When VCoNiSi3 (vanadium cobalt nickel silicide) [R3m] (+2.25% uniaxial strain along [1-100]) is calculated with r2SCAN meta-GGA, the onset of strong absorption (10 per μm) is 1.211 eV, the reflectance at 589 nm is 50.94 %, the refractive index at 589 nm is 4.684, the extinction coefficient at 589 nm is 2.424, the refractive index at 193 nm is 1.784 and the extinction coefficient at 193 nm is 2.593.
When wurtzite zinc telluride (-2.4% biaxial strain in the (10-10) plane) is calculated with bond-order (force field), the volume is 27 Å³ per atom. As measured, unstrained ZnTe (P63mc) has a volume of 27.59 Å³/atom (diffraction).
When RbAgHgSe2 [I-4m2] (on the lattice of RbAgHgTe2) is calculated with SCAN0, the theoretical band gap is 1.5 eV.
When iron(II) niobate [P42/mnm] is calculated with HSE12, the theoretical band gap is 2.3 eV. As measured, FeNb2O6 (columbite, Pbcn) has a band gap of 2.08 eV (Fe2+ to Nb5+ charge transfer).
When SbNO [I212121] is calculated with HSE06 hybrid DFT, the bulk modulus is 25 GPa.
When Nb4CrMoB4 (niobium chromium molybdenum boride) [P4/m] (on the lattice of Nb4CrFeB4) is calculated with HSE06 hybrid DFT, the density of states within about 0.2 eV of the Fermi level is 0.256 states/eV per atom.
We ran SCAN on CdMnS2 (cadmium manganese sulfide) [Cm] (-1% biaxial strain in the (100) plane) and found that its theoretical band gap is 1.8 eV. Experimentally, unstrained Mn0.5Cd0.5S (alloy) has an optical gap of 2.24 eV (powder, direct-gap plot, (αhν)^2, diffuse reflectance Tauc plot).
We ran rev-vdW-DF2 on Hf2ZrSe4Te2 [P-3m1] (+1.5% biaxial strain in the (0001) plane) and found that its density of states within about 0.2 eV of the Fermi level is 0.185 states/eV per atom, its energy relative to the unstrained cell is 4.188 meV/atom and its mean in-plane stress, positive in tension is 1.634 GPa.
We ran MACE-MPA-0 (machine-learned potential) on Au7Cu2In2 intermetallic [C2/m] and found that its volume is 19 Å³ per atom.
When CdCuZn2O4 (cadmium copper zinc oxide) [P2/m] (at 12 GPa) is calculated with GGA-PBEsol, the volume is 10 Å³ per atom.
We ran r2SCAN meta-GGA on Zn2SiTe4 [I-42m] (remark: doubtful) and found that its hole mass (harmonic mean over directions) is 1.041 m_e.
When HfZr2VN4 (hafnium zirconium vanadium nitride) [Cm] (-0.75% uniaxial strain along [100]) is calculated with GGA-PBEsol, the net moment is 0.0 μB per atom.